Simulation summary

QSGW run on beta-C2H2O4 finished: calculated band gap = 8.10 eV
r2SCANh run on GeMgN2 (space group R-3m, No. 166), -2% biaxial strain in the (10-10) plane finished: calculated band gap = 3.86 eV; vs measured: GeMgN2 (Pna21): band gap = 4.28 eV (film, optical transmittance)
HSE06+D3(BJ) run on PtS3SeTa (space group P3m1, No. 156) finished: calculated band gap = 0.00 eV
DFT (LDA) run on Br2S2Zr (space group C2/m, No. 12), +1% biaxial strain in the (001) plane finished: calculated band gap = 1.29 eV
rVV10 run on PdTa3Zn2 (space group P4/mmm, No. 123) finished: calculated band gap = 0.00 eV
DFT (r2SCAN) run on AlCuMn (space group P4/nmm, No. 129) finished: calculated band gap = 0.00 eV
DFT (LDA) run on InN4ScY2 (space group Pmmm, No. 47), at 2.5 GPa finished: calculated band gap = 0.60 eV
hybrid DFT (HSE06) run on MgPt5 (space group P4/mmm, No. 123), on the lattice of Pt5Ag finished: calculated band gap = 0.00 eV
hybrid DFT (HSE06) run on AlSiS3 (space group P-31m) finished: calculated band gap = 2.68 eV
HSEsol run on Hf2N2S (space group P-3m1, No. 164) finished: calculated band gap = 1.64 eV
hybrid DFT (HSE06) run on Li2MgSSe3Si (space group P1, No. 1), on the lattice of Li2MgGeSe3S finished: calculated band gap = 4.00 eV
hybrid DFT (HSE06) run on Al3AsP2 (space group I-4m2, No. 119), +1% biaxial strain in the (001) plane finished: calculated band gap = 2.12 eV
hybrid DFT (HSE06) run on SSeSn (space group P21/m, No. 11) finished: calculated band gap = 1.45 eV; vs measured: SSeSn (alloy, P-3m1): band gap = 1.59 eV (nanostructure, diffuse reflectance)
hybrid DFT (HSE06) run on Cd2InLiSe4 (space group I-42m, No. 121) finished: calculated band gap = 2.08 eV
hybrid DFT (HSE06) run on GeNbZr (space group P4/nmm, No. 129) finished: calculated band gap = 0.00 eV
DFT (PBEsol) run on AgAuInY (space group I-4m2, No. 119) finished: calculated band gap = 0.00 eV